Computed values

crystal & symmetry & case & method & volume per atom [A^3/atom] & measured \\
\hline
Ag2MgGaF7 & Imma & - & r2SCAN meta-GGA & 12.9 & - \\
Ta2Te & P4/nmm & - & optB86b-vdW & 21.5 & - \\
AgAuSe & C2/m, monoclinic & - & r2SCAN meta-GGA & 23.0 & - \\
Ra₃Sb₄ & Fdd2, orthorhombic & - & r²SCAN+rVV10 & 42.7 & - \\
LaFeTeO₆ & P312, trigonal & - & r²SCAN+U & 13.6 & - \\
CoCr₃Te₈ & C2/m, monoclinic & - & r²SCAN+rVV10 & 25.2 & - \\
TlIn₃S₅ & C2/m, monoclinic & - & r²SCAN+rVV10 & 23.7 & volume 23.56 Å³/atom (diffraction) \\
SiCCl₃F₃ & P2₁/c, monoclinic & - & HSE06 hybrid DFT & 30.9 & SiCCl3F3 (C2/m): volume 21.24 Å³/atom (diffraction) \\
Na5SbO5 & C2/m & - & r2SCAN meta-GGA & 12.9 & - \\
Zr2TaC2 & C2/c & - & r2SCAN meta-GGA & 14.8 & - \\
Ca4Ti3O10 & Pbca & - & r²SCAN+rVV10 & 11.6 & - \\
wolframite-type NaScW₂O₈ & - & without spin polarization & r2SCAN meta-GGA & 11.8 & - \\
Pb4SnSe5 & R-3m & - & r²SCAN+rVV10 & 28.5 & - \\
LaNi₄Si & Cmmm, orthorhombic & - & DFT-LDA & 13.4 & - \\
Eu₄H₉ & I4/mmm, tetragonal & - & r2SCAN meta-GGA & 13.1 & - \\
AgMg₂AlS₄ & Pmn2₁, orthorhombic & - & r²SCAN+rVV10 & 21.8 & - \\